According to LDA, SnPbGe2Se4 (Pm) (+2.25% biaxial strain in the (001) plane) has a volume of 24.8 Å³ per atom.
According to EAM (force field), L10 NiFe (P4/mmm) (+0.75% biaxial strain in the (001) plane) has a volume of 11.4 Å³ per atom. Experimentally, unstrained NiFe (P4/mmm) has a volume of 11.49 Å³/atom (diffraction).
According to PBEsol, Sr3Ge2As4 (P2_1/c, No. 14) (+1% equibiaxial strain in (001)) has a volume of 27.2 Å³ per atom. As measured, unstrained Sr3Ge2As4 (P21/c) has a volume of 27.21 Å³/atom (diffraction).
According to PET-MAD-S 1.6+D3(BJ) (machine-learned potential), tantalum dioxybromide (TaO2Br) (P4_2/mmc, No. 131) (4.5 GPa) has a volume of 19.6 Å³ per atom.
According to r2SCAN+rVV10, PdSeS (P21/c) has a volume of 20.5 Å³ per atom.
According to PET-OMat-S (machine-learned potential), AlB2-type TaB2 (P6/mmm) has a volume of 9.2 Å³ per atom. In the lab, it shows a volume of 8.90 Å³/atom (diffraction).
According to RPBE, Ruddlesden-Popper barium orthostannate (+3% equibiaxial strain in (001)) has a volume of 18.4 Å³ per atom. In the lab, unstrained Ba2SnO4 (I4/mmm) shows a volume of 16.17 Å³/atom (diffraction).
According to MACE-MPA-0 (machine-learned potential), BiTaSe4 (Cmmm, No. 65) has a volume of 28.4 Å³ per atom.
According to PBEsol, SrVAs2 (I4/mmm) has a volume of 20.9 Å³ per atom.
According to rev-vdW-DF2, gold dioxide (AuO2) (R-3m, No. 166) has a volume of 12.7 Å³ per atom.
At the SevenNet-l3i5 (machine-learned potential) level, AuSn8Sb (C222, No. 21) (-0.75% equibiaxial strain in (010)) shows a volume of 28.1 Å³ per atom.
At the r2SCAN level, TlTaS3 (Pnma) shows a volume of 23.8 Å³ per atom. Experimentally, it has a volume of 22.97 Å³/atom (diffraction).
At the PET-OMat-S (machine-learned potential) level, PdSn (Pnma) shows a volume of 19.9 Å³ per atom. In the lab, it shows a volume of 18.74 Å³/atom (diffraction).
At the r2SCAN level, WTi2VO8 (Cmm2, No. 35) shows a volume of 10.7 Å³ per atom.
According to r2SCAN, δ-vanadium nitride has a volume of 8.7 Å³ per atom. Experiment gives VN (Fm-3m) a volume of 8.77 Å³/atom (diffraction).
At the PBEsol level, Ga2AlAs3 (Imm2, No. 44) (+2% equibiaxial strain in (001)) shows a volume of 23.2 Å³ per atom.